Computed values

| crystal | symmetry | theory | V/N [Å³ per atom] | experiment |
|---|---|---|---|---|
| monoclinic Cd4FeOTe2Se2 | C2, No. 5 | SevenNet-l3i5 (machine-learned potential) | 27.4 | - |
| trigonal TeP2O6ClF | P3, No. 143 | HSE06+D3 | 17.1 | - |
| monoclinic BaPt2InSn | P2_1/m, No. 11 | SevenNet-0 (machine-learned potential) | 24.9 | - |
| NbV3As4Te4 | C2 | r2SCAN meta-GGA | 20.3 | - |
| IrN2 | P21/c | GGA-PBEsol | 9.1 | - |
| tetragonal Ta2Ru | I4/mmm, No. 139 | PET-MAD-S 1.6 (machine-learned potential) | 16.5 | - |
| Sb2STe2 | P2/m | rev-vdW-DF2 | 30.3 | - |
| hexagonal Sr6Ca6SnSi5 | P-6, No. 174 | GAM | 31.7 | - |
| Ca2GeP2 | Cmc21 | r²SCAN+D3(BJ) | 22.0 | - |
| hexagonal TiPdGe | P6_3mc, No. 186 | r2SCAN meta-GGA | 16.0 | TiPdGe (P-62m): volume 15.52 Å³/atom (293 K, diffraction) |
| hexagonal Hf6CrSnPb | P-6, No. 174 | OFR2 | 20.7 | - |
| monoclinic Y5ScN6 | C2/m, No. 12 | r2SCAN meta-GGA | 14.2 | - |
| hexagonal LuTeH | P-6m2, No. 187 | HSE06 hybrid DFT | 18.4 | - |
| tetragonal Co2Ni3 | I4/mmm, No. 139 | EAM (force field) | 11.8 | - |
| Ti5ReMo2 | Pmm2 | GGA-PBEsol | 15.7 | - |
| Y6AsN2S2 | C2/m | r²SCAN+D3(BJ) | 20.2 | - |
| cubic LiScIrSb | F-43m, No. 216 | GGA-PBEsol | 16.2 | - |
| rhombohedral MgCu2Zn4 | R-3m, No. 166 | SevenNet-0 (machine-learned potential) | 14.5 | - |
| orthorhombic Ba3Rh3Cu2IrSn6 | F222, No. 22 | PET-MAD-S 1.6 (machine-learned potential) | 24.3 | - |
| TlSe-type TlInTe2 | I4/mcm | GGA-PBEsol | 31.2 | volume 32.38 Å³/atom (diffraction) |
| cubic Ti4Ag4Cu4Al3Ga | P-43m, No. 215 | PET-OMAD-S (machine-learned potential) | 14.7 | - |
| Y4AgAl3 | P4/mmm | GGA-PBEsol | 22.8 | - |
| CuInSeS | P1 | PET-OMat-S+D3(BJ) (machine-learned potential) | 22.6 | - |
| trigonal NbMo3Cu2Al6 | P3m1, No. 156 | PET-OMat-S (machine-learned potential) | 14.5 | - |
| Sc2ZrTaNi8Ga4 | Imm2 | PET-OMat-S (machine-learned potential) | 14.4 | - |
| FeNi5 | P2/m | MACE-MPA-0 (machine-learned potential) | 11.1 | - |
| trigonal Pd2In3 | P-3m1, No. 164 | GGA-PBEsol | 19.5 | - |
| LiSr4Nb3O12 | Im-3m | MACE-MPA-0 (machine-learned potential) | 13.5 | - |
| tetragonal Sc5PtNi4 | P4/mmm, No. 123 | r2SCAN meta-GGA | 16.0 | - |
| hexagonal SrHgSn | P6_3mc, No. 186 | GGA-PBEsol | 27.9 | - |
| cubic BNbO4 | F-43m, No. 216 | GGA-PBEsol | 18.3 | BNbO4 (I41/amd): volume 8.81 Å³/atom (diffraction) |
| tetragonal ZrNiSi | I4/mmm, No. 139 | SevenNet-l3i5 (machine-learned potential) | 15.2 | - |